Calculated properties

Sb4S3SeTe2 [Pm]
functional: PBE+D3(BJ)
formation energy: -0.2 eV/atom

PbBaSO5 [Cm]
functional: PBE
formation energy: -1.9 eV/atom

Zn3Cd2S3Te2 [R3m]
functional: PBEsol
formation energy: -0.5 eV/atom

NiCoFe2B2 [Cm]
functional: SCAN
remark: doubtful: it includes the strain energy of another functional's geometry
formation energy: -0.3 eV/atom

BiSbTeSe2 [R3m]
functional: PBE+D3(BJ)
formation energy: -0.3 eV/atom

TiCrCl6 [R3]
functional: MACE-MPA-0 (machine-learned potential)
remark: doubtful: it includes the strain energy of another functional's geometry
formation energy: -1.5 eV/atom

ZnBa2O3 [C2/c]
functional: PBEsol
formation energy: -2.3 eV/atom

PtHfSnSe6, 2D sheet
functional: PBE
formation energy: -0.7 eV/atom

CoPt3Si4 [Cm]
functional: r2SCAN
formation energy: -0.6 eV/atom

LuYIr6B3C [P-6m2]
functional: SevenNet-l3i5 (machine-learned potential)
formation energy: -0.5 eV/atom

Co9Ag2Cu [Pm]
functional: PBE
remark: doubtful: it includes the strain energy of another functional's geometry
formation energy: 0.2 eV/atom

Al2Ga2InAs5 [Cm]
functional: PBE+D3(BJ)
remark: doubtful: it includes the strain energy of another functional's geometry
formation energy: -0.3 eV/atom

CsCl-type CoTi
functional: PBE
formation energy: -0.4 eV/atom
measured: formation enthalpy -82.6 kJ/mol (298 K, direct synthesis calorimetry)

Ag6AsPO8 [P23]
functional: PBE
formation energy: -0.8 eV/atom

Li2Cs2SiO4 [P-1]
functional: PBE
formation energy: -2.2 eV/atom

NbHf2TiO8 [Pmmm]
functional: PBE
remark: doubtful: it includes the strain energy of another functional's geometry
formation energy: -3.1 eV/atom

Sn4S3O, 2D sheet
functional: PBE
remark: doubtful: it includes the strain energy of another functional's geometry
formation energy: -0.6 eV/atom

1T-HfS2 [P-3m1]
functional: PBE+rVV10L
remark: doubtful: it includes the strain energy of another functional's geometry
formation energy: -1.6 eV/atom

beta-Ge3N4
functional: r2SCAN
formation energy: -0.2 eV/atom
measured: Ge3N4 (phase not stated): formation enthalpy -15.1 kcal/mol (298 K)

MoSeTe [Pmn2_1]
functional: PBE+D3(BJ)
formation energy: -0.4 eV/atom

Sc6Se3TeS5, 2D sheet
functional: PET-OMAD-S+D3(BJ) (machine-learned potential)
formation energy: -1.7 eV/atom

TiMo3S6Se2 [Cm]
functional: PBE+D3(BJ)
formation energy: -1.0 eV/atom

NiTiGe2 [Pmn2_1]
functional: SevenNet-0 (machine-learned potential)
remark: doubtful: it relaxed to a cell whose proportions differ from the given one's by over 8%
formation energy: -0.4 eV/atom

Zn4Be2Te2SSe3 [Cm]
functional: PBE+D3
remark: doubtful: it includes the strain energy of another functional's geometry
formation energy: -0.6 eV/atom

Sn3GeS4Se4 [P3m1]
functional: PBE+D3(BJ)
formation energy: -0.4 eV/atom

Nb2AsP [Imm2]
functional: PBE
remark: doubtful: it includes the strain energy of another functional's geometry
formation energy: -0.8 eV/atom

In8Se4TeS3, 2D sheet
functional: PBE
formation energy: -0.5 eV/atom

TiMo6 [C2/m]
functional: PBE
remark: doubtful: it includes the strain energy of another functional's geometry
formation energy: -0.1 eV/atom

rock salt NaCl
functional: PBE+rVV10L
remark: doubtful: it includes the strain energy of another functional's geometry
formation energy: -1.9 eV/atom
measured: formation enthalpy -411.15 kJ/mol (halite, 298 K)

PtTe2 [P-3m1]
functional: WC
remark: doubtful: it includes the strain energy of another functional's geometry
formation energy: -0.4 eV/atom
measured: formation enthalpy -14 kcal/mol (298 K)

TaSnTiS6 [R3]
functional: rev-vdW-DF2
formation energy: -1.0 eV/atom

SiSn [P-6m2]
functional: PBE
formation energy: 0.1 eV/atom